Crystal; Symmetry; System; lab value; Theory; Remark; Result
tetragonal Ca2ZnN2; I4/mmm; under biaxial strain of +0.8% in the (001) plane; Ca2ZnN2 (I4/mmm): optical gap = 1.6 eV (roughly, an indirect gap, at 300 K, by diffuse reflectance, on a polycrystal); HSE06@PBE; -; calculated band-gap energy 1.87 eV
zinc-blende ZnO; -; -4.5% uniaxial deformation along [111], cell otherwise fixed; unstrained ZnO (zinc blende, F-43m): band gap = 3.27 eV; PBEsol; -; calculated Eg^dir 0.644 eV
hexagonal HfB2; -; -; band gap = 0 eV (a metal, no gap); AM05; -; calculated band-gap energy 0.00 eV
orthorhombic HfGeO4; Cmmm; -; -; LDA; -; calculated band-gap energy 1.49 eV
trigonal ZnSiN2; P3m1; -; -; PET-OMat-S (machine-learned potential); -; volume per atom 10.8 Å³ per atom
Al2Pt; I4/mmm; -; -; PBEsol; -; min. optical phonon freq. at Γ (imag. as negative) 157.9 cm⁻¹
cubic ordered Hf0.75Ti0.25NiSn; P-43m; -; -; SCAN; doubtful: it includes the strain energy of another functional's geometry; formation energy from the elements -0.73 eV/atom
ZnTe; -; under 3 GPa; "ZnTe (F-43m) at ambient pressure: shear modulus = 23 GPa (polycrystal, 298 K), Young's modulus = 60 GPa (polycrystal, 298 K), C11 = 71.3 GPa (300 K); ZnTe (cubic, F-43m) at ambient pressure: C12 = 40.9 GPa, C44 = 31.1 GPa (single crystal, 298 K)"; PBEsol; -; "VRH shear modulus G 24.50 GPa; VRH Young's modulus 65.22 GPa; elastic modulus C11 84.77 GPa; elastic modulus C12 54.03 GPa; elastic modulus C44 33.49 GPa"